Computed values

## CoCu intermetallic in P2/m, #10
SevenNet-0 (machine-learned potential) results
bulk modulus K: 164 GPa

## hafnium platinum sulfide (HfPtS₄) in P2/m, #10
MACE-MPA-0+D3(BJ) (machine-learned potential) results
bulk modulus K: 50 GPa

## Sn2GeSi in R3m
PET-MAD-S 1.6 (machine-learned potential) results
bulk modulus K: 54 GPa

## scandium aluminum nitride (ScAlN₂) in P4/mmm, #123
PBEsol results
bulk modulus K: 227 GPa

## CdZrO3 in R32
PBE results
bulk modulus K: 133 GPa

## Pt3Au2Cu in C2/m
EAM (force field) results
bulk modulus K: 224 GPa

## B₄NP₃ in P-43m, #215
MACE-MPA-0+D3(BJ) (machine-learned potential) results
bulk modulus K: 149 GPa

## SnGeSi6O16 in C2/m
SevenNet-l3i5 (machine-learned potential) results
bulk modulus K: 259 GPa

## scandium indium nitride (ScInN₂) in P4/mmm, #123
PET-MAD-S 1.6 (machine-learned potential) results
bulk modulus K: 196 GPa

## Ag₂In₃ intermetallic in P-3m1, #164
MACE-MPA-0 (machine-learned potential) results
bulk modulus K: 46 GPa

## Ga3AlInAsSb4 in Cm
PET-OMat-S (machine-learned potential) results
bulk modulus K: 45 GPa

## Pb3SnSeTe3 in P4/mmm
SevenNet-0 (machine-learned potential) results
bulk modulus K: 40 GPa

## tungsten molybdenum silicide (WMo₂Si₆) in C222, #21
SevenNet-0 (machine-learned potential) results
bulk modulus K: 198 GPa

## Ta₂WMo₂ intermetallic in C2/m, #12
PET-OMAD-S (machine-learned potential) results
bulk modulus K: 235 GPa

## strontium silver nickel arsenide (SrAgNiAs₂) in I-4m2, #119
PET-OMat-S (machine-learned potential) results
bulk modulus K: 69 GPa

## O₃S₂Sc₄Se in C2, #5
PBE results
bulk modulus K: 109 GPa

## AsIn₂Sb in P-4m2, #115
PET-OMAD-S (machine-learned potential) results
bulk modulus K: 45 GPa

## B1 aluminum nitride
PET-OMAD-S+D3(BJ) (machine-learned potential) results
bulk modulus K: 266 GPa
experiment: bulk modulus = 304 GPa (shock compression equation of state)

## tantalum vanadium hydride (TaVH) in Cm, #8
MACE-MPA-0 (machine-learned potential) results
bulk modulus K: 186 GPa

## AlInO3 in R3c
PBEsol+D3(BJ) results
bulk modulus K: 178 GPa

## B3 zinc oxide
PBE results
bulk modulus K: 129 GPa
experiment: ZnO (wurtzite, P63mc): bulk modulus = 142.4 GPa

## Ag₂Li₂OS in Immm, #71
SevenNet-0 (machine-learned potential) results
bulk modulus K: 47 GPa

## Li₃NaNb₂O₁₂Sb₂ in R3, #146
MACE-MPA-0 (machine-learned potential) results
bulk modulus K: 124 GPa

## Li3Al2GaO6 in C2/m
MACE-MPA-0 (machine-learned potential) results
bulk modulus K: 151 GPa